MoPtSe4 (P2/m); rVV10; crystal density 7.500 g/cc; average distance from each atom to its closest neighbor 2.581 Å; lattice constant a 5.587 Å; unit cell dimension b 3.616 Å; unit cell dimension c 6.652 Å; β angle of the conventional unit cell 91.25 degrees
Sc2GeSiO7 (Cm); GGA-PBEsol; lowest optical phonon frequency at Γ (imaginary shown as negative) 110.7 cm-1
TiRuV4W2O20 (Pm); PET-OMAD-S (machine-learned potential); cell volume per atom 15.4 Å³/atom
HAsSe3 (R-3); PBE+D3; D(E) averaged from about 0.2 eV below to about 0.2 eV above EF 0.503 states/eV per atom
FeNbTe4 (P2/m); GGA-PBE; magnetic moment per atom 0.12 μ_B/atom
Ag2InGaO4 (P-6m2); GGA-PBE; electron band mass 0.28 mₑ
ZrTi4V2N7 (R3m); rVV10 (remark: doubtful: it includes the strain energy of another functional's geometry); enthalpy of formation -1.52 eV atom⁻¹
V (vanadium) (Im-3m); GGA-PBEsol; cell volume per atom 13.0 Å³/atom [lab value: volume 13.78 Å³/atom (diffraction)]
Ga2PN (P-4m2), ordered, space group P-4m2; LDA; cell volume per atom 15.2 Å³/atom
Fe (iron) (Fm-3m); SevenNet-l3i5 (machine-learned potential); cell volume per atom 10.7 Å³/atom [lab value: volume 11.58 Å³/atom (diffraction)]
ordered Hf0.75Ti0.25O2 (I-42m); GGA-PBEsol; calculated band gap 3.37 eV
HgMnS2 (P3m1); MACE-MPA-0 (machine-learned potential); enthalpy of formation -0.33 eV atom⁻¹
SrCrGe3O9 (Cc); PBE+U; magnetic moment per atom 0.14 μ_B/atom
MgCd5Te6 (P3m1); TPSS; calculated band gap 1.18 eV
NbPtTe4 (P2/m); r²SCAN+D3(BJ); crystal density 8.172 g/cc; average distance from each atom to its closest neighbor 2.728 Å; lattice constant a 6.019 Å; unit cell dimension b 3.878 Å; unit cell dimension c 6.950 Å; β angle of the conventional unit cell 90.50 degrees
Li2O3 (C2/m); SevenNet-l3i5 (machine-learned potential); enthalpy of formation -0.96 eV atom⁻¹
YNbO4 (yttrium niobate) (P2_1), [001] axis strained by +2.25%, remaining dimensions unchanged; MACE-MPA-0 (machine-learned potential); strain energy per atom 4.613 meV per atom; applied uniaxial stress (σ > 0 for tension) 5.255 GPa
CaCl2 (Fm-3m); GW (G0W0@PBE); calculated band gap 7.57 eV [lab value: CaCl2 (Pnnm): band gap 10.5 eV (single crystal, XPS and quantum yield)]
AlB3N4 (Imm2), 1.5 GPa; GFN1-xTB (tight binding); cell volume per atom 10.4 Å³/atom
AgIn2Bi2 (I4mm); LDA; cell volume per atom 25.1 Å³/atom
Ti2CO2 (I-4m2); MACE-MPA-0 (machine-learned potential) (remark: without LO-TO splitting); highest optical phonon frequency at Γ 651 cm-1
GdWBC (Pnma); PBE+U; cell volume per atom 14.5 Å³/atom
ordered PbS0.5Te0.5 (Pmm2); r²SCAN; longest center-to-vertex distance in the S coordination polyhedron 3.584 Å
MoSSe (P-6m2); PET-MAD-S 1.6+D3(BJ) (machine-learned potential); energy relative to the ordered P3m1 structure -0.413 meV per atom